DFT results

PET-MAD-S 1.6 (machine-learned potential) gives MgCu₂ZnGa₂ (space group No. 164) an energy of formation of -0.1 eV/atom.

HSE06 predicts that ZnGa₂SiN₄ (space group No. 25) has a calculated band gap of 2.4 eV.

r²SCAN+SOC gives SnGeSi6 (space group Pm) (+2.25% shear strain between [100] and [001]) an energy relative to the unstrained cell of 1.598 meV/atom and a shear stress of 1.033 GPa.

HSE06 predicts that LaRhAs (space group No. 109) (-2.25% biaxial strain parallel to (001)) has a volume of 21 Å³/atom. Experiment gives unstrained LaRhAs (I41md) a volume of 21.84 Å³/atom (diffraction).

r2SCAN gives In₂S₃ (space group No. 12) a lattice constant a of 6.572 Å, a lattice constant b of 11.39 Å, a lattice constant c of 6.593 Å, a density of 4.662 g/cm³, a mean distance to the nearest neighbour of 2.579 Å and a β of the conventional cell of 109.8 °. Experiment gives In2S3 (β, I41/amd) a density of 4.63 g/cm³ (300 K).

PBEsol gives rhombohedral BaTiO₃ (space group No. 160) (pressurized to 4 GPa) a bulk modulus of 156 GPa. Experimentally, BaTiO3 (rhombohedral perovskite, R3m) has a bulk modulus of 124 GPa (175 K, high-pressure neutron powder diffraction).

r2SCAN predicts that LiRhTe2 (space group P-3m1) has a volume of 22 Å³/atom.

r2SCAN predicts that Hg3ZnSe2STe (space group Cm) has a mean distance from S to its 4 nearest neighbours of 2.549 Å and a mean distance from Se to its 4 nearest neighbours of 2.639 Å.

AM05 predicts that Ta₂GaB (space group No. 160) (keeping the Ta₂GaC lattice) has a density of states within about 0.2 eV of the Fermi level of 0.293 states/eV per atom and a mean Fermi velocity of 5.250 10⁵ m/s.

HSE03 gives GeSi2C3 (space group Cm) (-1% biaxial strain in the (001) plane) a calculated smallest direct gap of 2.553 eV.

r2SCAN gives BaSrPt2O6 (space group Amm2) (remark: without LO-TO splitting) a top optical phonon of 630 cm-1.

r2SCAN gives YCdSi (space group No. 189) (keeping the YAgSi lattice) a resistivity from phonons at 300 K (in the basal plane) of 90.15 μΩ cm, a resistivity from phonons at 300 K (along c) of 80.52 μΩ cm, an electron-phonon coupling constant λ of 0.807 and an electrons' mean free path at 300 K of 2.424 nm.

r2SCAN gives YAlN2 (space group P3m1) (+3% uniaxial strain along [1-100]) an energy relative to the unstrained cell of 5.017 meV/atom and a uniaxial stress, positive in tension of 3.762 GPa.

r2SCAN predicts that Lu₂GaAl₂N₅ (space group No. 119) has a volume of 13 Å³/atom.

rSCAN predicts that Ti₂CdC MAX phase has a density of states within about 0.2 eV of the Fermi level of 0.537 states/eV per atom.

r2SCAN gives Sc₂HfN₂ (space group No. 71) a volume of 14 Å³/atom.

r2SCAN gives CaCo2Si2 (space group I4/mmm) (+2% uniaxial strain along [110]) a density of states within about 0.2 eV of the Fermi level of 0.386 states/eV per atom, an energy relative to the unstrained cell of 4.469 meV/atom and a uniaxial stress, positive in tension of 4.758 GPa.

LDA predicts that LaRhTe (space group No. 216) has an energy of formation of -1.1 eV/atom.

r2SCAN gives Y₂Si₂S₇ (space group No. 12) a lowest optical phonon at the zone centre (negative if imaginary) of -154.1 cm⁻¹, a mean electronic relative permittivity of 5.434 and a long-wavelength refractive index (mean over directions) of 2.331.

HSE06 gives layered LiMoO2 (space group R-3m) a lowest optical phonon at the zone centre (negative if imaginary) of 256.7 cm⁻¹.

r2SCAN predicts that Nb₇Cr (space group No. 65) (remark: without LO-TO splitting) has a top optical phonon of 236 cm-1.

PBEsol gives SrCuO2 (space group Cmcm) (at 2.5 GPa) a volume of 14 Å³/atom.

PBEsol predicts that CsCdP (space group No. 187) has a bulk modulus of 32 GPa.

SevenNet-0 (machine-learned potential) gives NiAs-type CoS an energy of formation of -0.3 eV/atom. Experiment gives it a formation enthalpy of -80.8 kJ/mol, or -0.419 eV/atom (298 K).

r²SCANh gives MnSe (space group No. 36) a largest spin moment on one atom of 4.490 μB.

AM05 gives HfNbSi (space group Ima2) (on the lattice of HfWSi) a calculated band gap of 0.0 eV.

B3LYP+SOC gives Pb₂O₃ (space group No. 148) a calculated band gap of 2.3 eV.

CAM-B3LYP predicts that Rb2SeO2F4 (space group I4/m) (on the lattice of Rb2TeO2F4) has a calculated smallest direct gap of 8.409 eV.

WC gives Al₆N₄PAs (space group No. 156) a calculated band gap of 0.0 eV.

mTASK gives GaBr₂I (space group No. 194) a calculated smallest direct gap of 2.047 eV.

PBEsol gives Al₃BP₃Sb (space group No. 38) a volume of 20 Å³/atom.

r²SCAN+D3(BJ) predicts that B-V₂O₅ (space group No. 15) ([001]–[010] shear strain: +1.5%) has a mean electronic relative permittivity of 7.925 and a long-wavelength refractive index (mean over directions) of 2.815. As measured, unstrained V2O5 (Pmmn) has an electronic permittivity of 4 and a refractive index of 2.42.